{"compound": "CuAgCr2Ti2S8", "space_group": "Imm2, #44", "system": "+2% uniaxial strain along [100]", "method": "CHGNet 0.3.0 (machine-learned potential)", "volume per atom [Å³/atom]": 18.6}
{"compound": "Ti6GaSb", "space_group": "P-6m2, #187", "system": "at 7.5 GPa", "method": "PET-OMat-S (machine-learned potential)", "volume per atom [Å³/atom]": 16.2}
{"compound": "wurtzite MgTe", "space_group": "P63mc", "system": "started as wurtzite", "method": "DFT-PBEsol", "volume per atom [Å³/atom]": 33.4, "experiment": "volume = 32.42 Å³/atom (diffraction)"}
{"compound": "TaVO4", "space_group": "Cmmm, #65", "method": "MACE-MPA-0 (machine-learned potential)", "volume per atom [Å³/atom]": 11.6}
{"compound": "Sb2S2Te", "space_group": "I4/mmm, #139", "method": "SevenNet-0 (machine-learned potential)", "volume per atom [Å³/atom]": 25.3}
{"compound": "In5SbAs4", "space_group": "R3m, #160", "method": "DFT (LDA)", "volume per atom [Å³/atom]": 28.8}
{"compound": "RbAgGeF6", "space_group": "P3m1, #156", "method": "PET-OMAD-S+D3(BJ) (machine-learned potential)", "volume per atom [Å³/atom]": 14.4}
{"compound": "hafnium germanate", "space_group": "Cmmm, #65", "system": "+1.5% biaxial strain in the (001) plane", "method": "DFT-PBE", "volume per atom [Å³/atom]": 11.7, "experiment": "unstrained HfGeO4 (I41/a): volume = 10.34 Å³/atom (diffraction)"}
{"compound": "In4Te3S", "space_group": "Cmmm, #65", "method": "DFT-PBE", "volume per atom [Å³/atom]": 32.2}
{"compound": "HgSnSiO", "space_group": "R3m, #160", "method": "SevenNet-l3i5 (machine-learned potential)", "volume per atom [Å³/atom]": 23.9}
{"compound": "CoCrGe2", "space_group": "P2_1, #4", "system": "-1% uniaxial strain along [001]", "method": "DFT-PBE", "volume per atom [Å³/atom]": 13.0}
{"compound": "Al8Te4Se3S", "space_group": "P3m1", "method": "PET-MAD-S 1.6+D3(BJ) (machine-learned potential)", "volume per atom [Å³/atom]": 27.5}
{"compound": "hafnium dioxide", "space_group": "P3_121, #152", "method": "DFT-PBEsol", "volume per atom [Å³/atom]": 24.3, "experiment": "HfO2 (P21/c): volume = 11.53 Å³/atom (diffraction)"}
{"compound": "TaNbCo4", "space_group": "F-43m, #216", "system": "spins ferromagnetic", "method": "DFT-PBEsol", "volume per atom [Å³/atom]": 12.2}
{"compound": "PdCoB2", "space_group": "I-4m2, #119", "method": "DFT (LDA)", "volume per atom [Å³/atom]": 8.7}
{"compound": "Sc3LaO6", "space_group": "R3, #146", "method": "MACE-MPA-0 (machine-learned potential)", "volume per atom [Å³/atom]": 13.0}